Simulation summary

Compound; Symmetry; Case; experimental value; Functional; Remark; Result
Li3VO4; Pmn21, No. 31; -; optical gap 3.87 eV (single crystal, UV-visible transmission edge); DFT-LDA; -; calculated energy gap 3.95 eV
wurtzite LiF; -; -2% biaxial strain in the (0001) plane; unstrained LiF (NaCl structure, Fm-3m): band gap 13.6 eV; DFT (PBEsol); -; calculated minimum direct energy gap 7.781 eV
PbHfO3; Cm, No. 8; -; -; r2SCAN meta-GGA; doubtful: it includes the strain energy of another functional's geometry; formation energy -2.60 eV per atom
rock salt YS; Fm-3m, No. 225; -; -; DFT (PBEsol); -; "N(E) within ~0.2 eV of EF 0.432 states/eV per atom; average electron speed at the Fermi level 9.162 10⁵ m/s"
Sc2NbVGa4Sb4; C222, No. 21; on the lattice of Sc2NbVAl4Sb4; -; DFT (PBEsol); -; "mean distance to the closest neighbouring atom 2.772 Å; mean first-shell distance ⟨R⟩ for the Ga site 3.081 Å"
SiO2; C2221, No. 20; +1% uniaxial strain along [001]; unstrained SiO2 (C2221): volume 15.08 Å³/atom (diffraction); r2SCAN meta-GGA; -; volume 15.1 Å^3/atom
GaAlAsSb; R3m; -; -; DFT (PBE); -; "length of lattice vector a 4.246 Å; unit-cell edge length c 20.76 Å; density 4.507 g cm⁻³; mean distance to the closest neighbouring atom 2.544 Å; shortest Ga–neighbor distance in the first coordination shell 2.571 Å; longest center-to-vertex distance in the Ga coordination polyhedron 2.687 Å"
Sb2AlP2As; P3m1, No. 156; -; -; r2SCAN meta-GGA; -; "density 3.721 g cm⁻³; mean distance to the closest neighbouring atom 2.505 Å; length of lattice vector a 3.858 Å; unit-cell edge length c 14.11 Å; mean distance between the antimony site and the 4 closest atoms 2.946 Å"
double perovskite Cs2AgAsCl6; Fm-3m, No. 225; +2.4% uniaxial strain along [001]; -; SCAN; -; calculated energy gap 1.46 eV
Ru2Ir3Si10; I4/mmm, No. 139; -; -; PET-OMat-S (machine-learned potential); -; "G_VRH 40.56 GPa; VRH Young's modulus 113.2 GPa; C11 256.9 GPa; C12 126.8 GPa; C13 153.2 GPa; C33 235.9 GPa"
Sc2CN; P4/mmm, No. 123; -; -; r2SCAN+SOC; doubtful: it includes the strain energy of another functional's geometry; formation energy -1.22 eV per atom
Fe2CoNi; Pmmm, No. 47; +0.5% uniaxial strain along [010]; -; DFT (PBEsol); -; "length of lattice vector a 2.479 Å; length of lattice vector b 3.515 Å; unit-cell edge length c 4.996 Å; density 8.747 g cm⁻³; mean distance to the closest neighbouring atom 2.479 Å; shortest Co–neighbor distance in the first coordination shell 2.479 Å"
CoGaSn2; Cmce, No. 64; -; -; DFT (PBE); -; formation energy -0.09 eV per atom
L10 NiFe; P4/mmm, No. 123; +1.5% uniaxial strain along [100]; unstrained NiFe (P4/mmm): volume 11.49 Å³/atom (diffraction); optB88-vdW; -; volume 11.3 Å^3/atom
rorisite (CaFCl); P4/nmm; +1.2% biaxial strain in the (100) plane; -; r2SCAN meta-GGA; doubtful; hole effective mass mh* harmonically averaged over directions 6.452 m_0
W2MoS6; P3m1, No. 156; -3% biaxial strain in the (0001) plane; -; r2SCAN+D3(BJ); without LO-TO splitting; highest-frequency Γ mode without LO–TO splitting 488 cm⁻¹
Ti2PdNiSi4; Pm, No. 6; +1.2% uniaxial strain along [001]; -; PET-OMat-S (machine-learned potential); -; "strain energy 0.577 meV/atom; uniaxial normal stress (compression negative) 1.023 GPa"
TaZn2; Cmmm, No. 65; +1.6% uniaxial strain along [001], other dimensions held; -; PET-OMat-S (machine-learned potential); -; "strain energy 2.695 meV/atom; uniaxial normal stress (compression negative) 3.578 GPa"
NbW2Mo2; Fmm2, No. 42; +1.5% biaxial strain in the (001) plane; -; DFT (PBEsol); -; "length of lattice vector a 3.210 Å; length of lattice vector b 4.543 Å; unit-cell edge length c 22.11 Å; density 13.44 g cm⁻³; mean distance to the closest neighbouring atom 2.713 Å; shortest W–neighbor distance in the first coordination shell 2.696 Å"
KSnSb; P63mc, No. 186; -; -; PET-OMAD-S (machine-learned potential); -; formation energy -0.34 eV per atom
Ti2V2Mn2FeCo; P4mm, No. 99; -2% uniaxial strain along [001]; -; DFT (PBEsol); -; magnetization M 0.07 μB/atom
Mg3P2; Pn-3m, No. 224; -; volume 20.75 Å³/atom (diffraction); PBE+D3; -; volume 21.1 Å^3/atom
CaF2-type PtAl2; -; -; -; PET-OMAD-S (machine-learned potential); without LO-TO splitting; highest-frequency Γ mode without LO–TO splitting 295 cm⁻¹
WTe2; -; two-dimensional structure; -; RPBE; -; electron affinity (EA) 3.60 eV